DFT results

With r²SCAN, we obtain for PaNH₂ (Pmmn) an energy above hull of 0.0 meV/atom, a cohesive energy of 5.01 eV/atom, a density of 10.02 g/cm³ and a formation energy with spin-orbit coupling of -1.073 eV/atom.
Calculations on CoAsS (P2₁3) with r²SCAN shifted to the HSE06 gap yield a refractive index at long wavelengths of 3.97, an electronic permittivity of 15.8, a refractive index at 589 nm of 5.20, an onset of direct absorption at 1 per μm of 2.10 eV, a theoretical onset above band gap of 0.34 eV and an onset of direct absorption at 10 per μm of 2.33 eV.
With r²SCAN, we obtain for Er₂CuS₂O₁₄Te₂ (P1̄) a shear modulus of 38.1 GPa, a Young's modulus of 94.8 GPa, a Poisson ratio of 0.24, a density of 5.69 g/cm³, a hydrostatic bulk modulus of 60.6 GPa and a universal anisotropy index of 0.64.
With r²SCAN, we obtain for Pb₃NiLu₅ (P6₃/mcm) an interband ε2 (3 eV) of 14 and an interband ε2 (5 eV) of 8.3.
With r²SCAN, we obtain for Al₉Fe₃Ca (C2/m) a volume of 15.2 Å³/atom.
With HSE06, we obtain for ZrMn₂CaO₆ (R3) a theoretical least direct gap of 1.79 eV.
With r²SCAN+rVV10, we obtain for AsTe2 (P-3m1) a plasma frequency of 9.22 eV, a rms Fermi velocity of 12.7 ×10⁵ m/s, a resistivity times mean free path of 7.60 ×10⁻¹⁶ Ω m², a lowest plasma frequency of 8.80 eV, a highest plasma frequency of 10.00 eV and a resistivity times mean free path along best axis of 6.72 ×10⁻¹⁶ Ω m².
Calculations on In₃ScY₂Se₆ (C2/m) with r²SCAN+rVV10 yield an energy above hull of 39 meV/atom, a cohesive energy of 4.54 eV/atom and a density of 5.33 g/cm³.
Calculations on Ag₂BaBr₄ (I4̄2d) with r²SCAN+rVV10 yield a mean electron mass of 0.34 m_e.
Calculations on Al₆Ga₁₂Mg (R3̄) with r²SCAN yield a mean Bader basin volume (Mg) of 6.3 Å³, a mean Bader basin volume (Ga) of 19.3 Å³ and a mean Bader basin volume (Al) of 14.3 Å³.
With r²SCAN, we obtain for ZrYB₄ (Immm) a plasma frequency of 4.92 eV, a rms Fermi velocity of 7.11 ×10⁵ m/s, a resistivity times mean free path of 14.9 ×10⁻¹⁶ Ω m², a lowest plasma frequency of 4.77 eV, a highest plasma frequency of 5.03 eV and a resistivity times mean free path along best axis of 14.2 ×10⁻¹⁶ Ω m².
With r²SCAN+rVV10, we obtain for CuSbSe₃ (Cmc2₁) (remark: elastically unstable) a density of 5.84 g/cm³.
Calculations on SrAl2(PO4)2F2 (P212121) with r²SCAN yield a volume of 11.4 Å³/atom. Experimentally, it has a volume of 11.41 Å³/atom (diffraction).
Calculations on MoFeO₄F (C2/c) with r²SCAN+U yield a nearest neighbours (Mo–O) of 1.76 Å and a nearest neighbours (Fe–F) of 1.96 Å.
Calculations on Ir₆Ta₇B₈ (P6/m) with r²SCAN yield a colour CIELAB (L*) of 80, a colour CIELAB (a*) of 3, a colour CIELAB (b*) of 5 and a colour CIELAB (C*) of 6.
Calculations on C₈H₆ClNO (P2₁/c) with r²SCAN+rVV10 yield an electrons per atom (filled shells, N 2p) of 3.7, a band centre from the valence band top (filled shells, N 2p) of -6.48 eV, an electrons per atom (filled shells, Cl 3p) of 5.1 and a band centre from the valence band top (filled shells, Cl 3p) of -3.66 eV.